| Compound | Symmetry | Case | Functional | Remark | Result | lab value |
|---|---|---|---|---|---|---|
| ScTaFeGe2 | C2/m | - | GAM | - | density of states within about 0.2 eV of the Fermi energy 0.517 states/eV per atom | - |
| Ge2 N1 Zr6 | P-31m, no. 162 | +1% isotropic strain within the (11-20) plane | DFT (r2SCAN) | - | strain perpendicular to the (11-20) plane -0.985 % | - |
| NiWSe4 | P2/c | -1.5% uniaxial strain along [100] | DFT (r2SCAN) | - | volume 19.2 Å³ per atom | - |
| Cd1 S3 Sn2 | I4/mmm, no. 139 | I4mm-type ordering | hybrid DFT (HSE06) | - | density of states within about 0.4 eV of the Fermi energy 0.039 states/eV per atom | - |
| C4H24Cl2N8NiO8Te4 | P-1, no. 2 | - | revPBE0 | - | magnetization M 0.04 μ_B/atom | - |
| Au1 Ga2 Pd1 | P4/mmm, no. 123 | - | hybrid DFT (HSE06) | - | heat of formation -0.40 eV/atom | - |
| Ni3 Pt4 W2 | C2/m, no. 12 | +2.4% [100] uniaxial strain | DFT (r2SCAN) | - | volume 13.8 Å³ per atom | - |
| Sn1 Ta1 | F-43m, no. 216 | - | DFT (PBEsol) | - | calculated E_g 0.00 eV | - |
| Al8 As3 P1 Sb4 | C2, no. 5 | - | DFT (r2SCAN) | - | minimum first-shell distance around Sb 2.649 Å; longest center-to-vertex distance in the Sb coordination polyhedron 2.675 Å | - |
| AlB2-type CrB2 | - | +1% isotropic strain within the (0001) plane | HSEsol | doubtful | volume 7.9 Å³ per atom | unstrained CrB2 (P6/mmm): volume 7.82 Å³/atom (diffraction) |
| TiNi2Ga | P4/mmm | on the lattice of TiNi2Al | DFT (r2SCAN) | - | average nearest-neighbor distance ⟨d_NN⟩ 2.541 Å; mean Ga-site bond distance (CN = 14) 2.719 Å | - |
| Y2Pt2Co | Immm | at 15 GPa | DFT (PBEsol) | - | density of states within about 0.2 eV of the Fermi energy 0.809 states/eV per atom | - |